We ran r2SCAN on RuPt₁₂Pd₃ [P4/mmm] and found that its lattice constant a is 3.914 Å and its lattice constant c is 15.75 Å.
When MgPbSn₂Te₄ [P2/m] is calculated with r2SCAN, the lattice constant a is 7.739 Å, the lattice constant b is 4.470 Å and the lattice constant c is 7.786 Å.
We ran HSE06 on Pt incorporated on the vanadium sublattice in magnesium orthovanadate [Cmce] (substitution level 1/4) and found that its lattice constant a is 6.076 Å, its lattice constant b is 11.52 Å, its lattice constant c is 8.361 Å, its mean distance from the doped site to its 4 nearest neighbours is 1.921 Å and its change in volume per atom is 2.297 %.
When Nb incorporated on the Mn sublattice in manganese ditelluride [Cmcm] (substitution level 1/8) is calculated with rVV10, the lattice constant a is 3.869 Å, the lattice constant b is 6.521 Å, the lattice constant c is 12.76 Å, the mean distance from the doped site to its 6 nearest neighbours is 2.821 Å and the change in volume per atom is 0.772 %.
We ran r2SCAN on AuSbO2 [R-3m] and found that its lattice constant a is 3.612 Å, its lattice constant c is 18.29 Å, its density is 8.455 g/cm³, its mean distance to the nearest neighbour is 2.099 Å and its mean distance from Sb to its 6 nearest neighbours is 2.323 Å.
When F substituting for N in Ba2RuZnN [P4/mmm] (1 in 6) is calculated with r2SCAN, the lattice constant a is 5.730 Å, the lattice constant c is 3.873 Å, the mean distance from the doped site to its 2 nearest neighbours is 2.215 Å and the change in volume per atom is 1.073 %.
When W incorporated on the Mg sublattice in magnesium aluminum oxide [I4₁/amd] (substitution level 1/4) is calculated with r2SCAN, the lattice constant a is 5.728 Å, the lattice constant c is 8.297 Å, the mean distance from the doped site to its 4 nearest neighbours is 2.082 Å and the change in volume per atom is 3.281 %.
We ran PBEsol on a (11-20) film of HfTe (about 7 Å thick) and found that its lattice constant a is 3.847 Å, its lattice constant b is 6.391 Å, its mean distance to the nearest neighbour is 2.820 Å and its height between the outermost atoms is 6.240 Å.
When calcium orthostannate [Pbam] is calculated with r2SCAN, the lattice constant a is 5.745 Å, the lattice constant b is 9.713 Å and the lattice constant c is 3.266 Å. As measured, it has a = 5.75, b = 9.699, c = 3.266 Å (orthorhombic Pb2PtO4-type, powder XRD, on the paper's own axes).
We ran r2SCAN on Si incorporated on the Sn sublattice (next to 3 Au and 1 Sb) in Au₂Sn₂Sb [Cmc2₁] (substitution level 1/12) and found that its lattice constant a is 4.322 Å, its lattice constant b is 12.84 Å, its lattice constant c is 9.481 Å, its mean distance from the doped site to its 4 nearest neighbours is 2.515 Å and its change in volume per atom is -1.497 %.
We ran r2SCAN+D3(BJ) on Ti incorporated on the Ta sublattice (site 2 of 3) in 4Ha-tantalum diselenide (substitution level 1/16) and found that its lattice constant a is 3.453 Å, its lattice constant c is 25.69 Å, its mean distance from the doped site to its 6 nearest neighbours is 2.580 Å and its change in volume per atom is 0.262 %.
When Cd substituting for Zn in LaHg2Zn [Fm-3m] (1 in 8) is calculated with r2SCAN, the lattice constant a is 7.289 Å, the mean distance from the doped site to its 8 nearest neighbours is 3.179 Å and the change in volume per atom is 0.565 %.
We ran PBEsol on Br incorporated on the Se sublattice (site 1 of 2) in La₅AlSe₈ [I4̄] (substitution level 1/16) and found that its lattice constant a is 8.965 Å, its lattice constant c is 8.945 Å, its mean distance from the doped site to its 9 nearest neighbours is 3.273 Å and its change in volume per atom is 0.360 %.
We ran r2SCAN on Pt substituting for Pd in B2 PdAl [Pm-3m] (1 in 16) and found that its lattice constant a is 3.052 Å, its mean distance from the doped site to its 8 nearest neighbours is 2.641 Å and its change in volume per atom is 0.077 %.
When S incorporated on the O sublattice in Hf₂Zr₂C₃O [R3̄m] (substitution level 1/4) is calculated with r2SCAN, the lattice constant a is 3.319 Å, the lattice constant c is 32.65 Å, the mean distance from the doped site to its 6 nearest neighbours is 2.522 Å and the change in volume per atom is 3.055 %.
When Mg₆LaCu₂ [P4/mmm] is calculated with r2SCAN, the lattice constant a is 4.340 Å and the lattice constant c is 10.41 Å.